{"compound": "beta′-RuTa", "method": "optPBE-vdW", "volume [Å³/atom]": 16, "measured": "volume 15.79 Å³/atom (diffraction)"}
{"compound": "Y2BiO2", "space_group": "Fmmm", "method": "GGA-PBEsol", "remark": "doubtful: it relaxed to a cell whose proportions differ from the given one's by over 8%", "volume [Å³/atom]": 20}
{"compound": "tantalum molybdenum nitride (TaMoN2)", "space_group": "P-3m1", "method": "MACE-MPA-0 (machine-learned potential)", "volume [Å³/atom]": 11}
{"compound": "Cs-Rb-Cd-Pb compound CsRbCdPb", "space_group": "Ama2", "method": "PET-OMat-S (machine-learned potential)", "volume [Å³/atom]": 48}
{"compound": "Ta-Cr-Fe compound Ta2CrFe3", "space_group": "R-3m", "method": "GGA-PBEsol", "volume [Å³/atom]": 13}
{"compound": "cesium ruthenium oxide (Cs4RuO4)", "space_group": "C2/m", "method": "HSE06 hybrid DFT", "volume [Å³/atom]": 25}
{"compound": "CuIn4", "space_group": "P4/nbm", "method": "GGA-PBEsol", "volume [Å³/atom]": 23}
{"compound": "tungsten aluminum indium oxide (W2AlInO8)", "space_group": "Cm", "method": "PET-OMat-S (machine-learned potential)", "remark": "doubtful", "volume [Å³/atom]": 12}
{"compound": "Zr-Cu-Ni-Ga compound Zr8CuNiGa2", "space_group": "P422", "method": "r2SCAN meta-GGA", "volume [Å³/atom]": 20}
{"compound": "barium beryllium nitride (BaBe2N2)", "space_group": "I4/mcm", "method": "HSE06 hybrid DFT", "volume [Å³/atom]": 13}
{"compound": "12H-CdI2", "space_group": "P-3m1", "method": "DFT-LDA", "volume [Å³/atom]": 33, "measured": "CdI2 (P3m1): volume 35.47 Å³/atom (diffraction)"}
{"compound": "zirconium molybdenum nitride (ZrMoN2)", "space_group": "Pnma", "method": "PET-MAD-S 1.6 (machine-learned potential)", "volume [Å³/atom]": 11}
{"compound": "Ta-Al compound Ta5Al", "space_group": "P2/m", "method": "PET-OMat-S (machine-learned potential)", "volume [Å³/atom]": 18}
{"compound": "Fe2Co5RuGa8", "space_group": "I4/mmm", "method": "GGA-PBEsol", "volume [Å³/atom]": 12}
{"compound": "Ta-Rh compound Ta8Rh", "space_group": "I4/mmm", "method": "r2SCAN meta-GGA", "volume [Å³/atom]": 17}
{"compound": "Hg2SeTe", "space_group": "P3m1", "method": "GGA-PBEsol", "volume [Å³/atom]": 32}